First-principles data

compound	space group	system	method	remark	result	experimental value
KLaTe2	R-3m	+1% uniaxial strain along [1-100]	DFT-PBE	-	volume 39.9 Å³ per atom	unstrained KLaTe2 (R-3m): volume = 38.36 Å³/atom (diffraction)
Ti2CN	R-3m	-	DFT-r2SCAN	-	volume 9.8 Å³ per atom	-
rock-salt ZnO	Fm-3m	(111)-plane biaxial strain: +1%	DFT-PBE	-	lowest optical phonon at the zone centre (negative if imaginary) 194.5 cm⁻¹; mean electronic relative permittivity 5.617	unstrained ZnO (wurtzite, P63mc): electronic permittivity = 3.72 (low temperature)
LiFeH4	Cmmm	-	LAK	-	density of states within about 0.2 eV of the Fermi level 0.375 states/eV per atom; spin polarisation near the Fermi level -86.34 %; largest spin moment on one atom 2.133 μB	-
Mg2PCl	R3m	(0001)-plane biaxial strain: -1.2%	MACE-MPA-0 (machine-learned potential)	-	lowest optical phonon at the zone centre (negative if imaginary) 46.76 cm⁻¹	-
In2BAsSb2	Pm	-	DFT (LDA)	doubtful: it includes the strain energy of another functional's geometry	formation energy 0.23 eV per atom	-
HfTaC2	P4/mmm	-	DFT-r2SCAN	without LO-TO splitting	highest zone-center phonon 629 cm⁻¹	-
Ti4TaW3C4	Cm	(001)-plane biaxial strain: +3%	PET-MAD-S 1.6 (machine-learned potential)	-	energy relative to the unstrained cell 27.06 meV/atom; mean in-plane stress, positive in tension 10.82 GPa	-
Re2SSeTe2	P3m1	-	rev-vdW-DF2	-	density of states within about 0.2 eV of the Fermi level 0.924 states/eV per atom	-
BiSbTe3	-	sheet, strained +1.5% along both in-plane axes	DFT-PBEsol	-	calculated band gap 0.60 eV	-
Zr2V3N5	R-3m	-0.75% uniaxial deformation along [0001]	DFT-PBE	-	mean transverse strain 0.217 %	-
Tm6Co2Ga	Immm	-	DFT-PBE	-	formation energy -0.32 eV per atom	-
GaAl2N3	P3m1	-	DFT-PBE	-	bulk modulus 186 GPa	-
BeCd3O4	Cm	-	DFT-PBE	-	volume 14.0 Å³ per atom	-
ordered Sn0.5Ge0.5O2	I-4m2	+1.2% uniaxial deformation along [001]	PBE+D3(BJ)	-	energy relative to the unstrained cell 0.789 meV/atom; uniaxial stress, positive in tension 1.597 GPa	-
ordered NbS0.5Se1.5	P3m1	-	GFN1-xTB (tight binding)	-	volume 17.2 Å³ per atom	-
VNbSe4	Cmmm	(001) biaxial strain, ε∥ = +2%, ε⊥ = 0	MS2	-	density of states within about 0.2 eV of the Fermi level 0.522 states/eV per atom; spin polarisation near the Fermi level 50.26 %; largest spin moment on one atom 1.532 μB	-
wurtzite GaN	P6_3mc	(0001) biaxial strain, ε∥ = +4.5%, ε⊥ = 0	DFT-PBE	without LO-TO splitting	highest zone-center phonon 604 cm⁻¹	unstrained GaN (P63mc): highest zone-centre phonon = 692 cm⁻¹ (300 K, inelastic x-ray scattering)
Pd3In2	R-3m	-	PET-OMat-S (machine-learned potential)	-	volume 17.9 Å³ per atom	-
CoNi2Si6	Immm	-	DFT-PBE	-	density of states within about 0.2 eV of the Fermi level 0.147 states/eV per atom	-
ordered Hf0.25Zr0.75O2	Amm2	+2.25% uniaxial deformation along [010]	DFT-PBE	-	energy relative to the unstrained cell 3.464 meV/atom; uniaxial stress, positive in tension 4.375 GPa	-
ordered LiCl0.5I0.5	R-3m	(10-10)-plane biaxial strain: -2.4%	TASK	-	calculated band gap 5.66 eV	-
SnZrO3	R3m	(0001)-plane biaxial strain: +0.5%	DFT-PBEsol	-	static dielectric constant 25.6	-
YAg2AlH8	I-4	-	DFT (LDA)	doubtful: it includes the strain energy of another functional's geometry	formation energy -0.13 eV per atom	-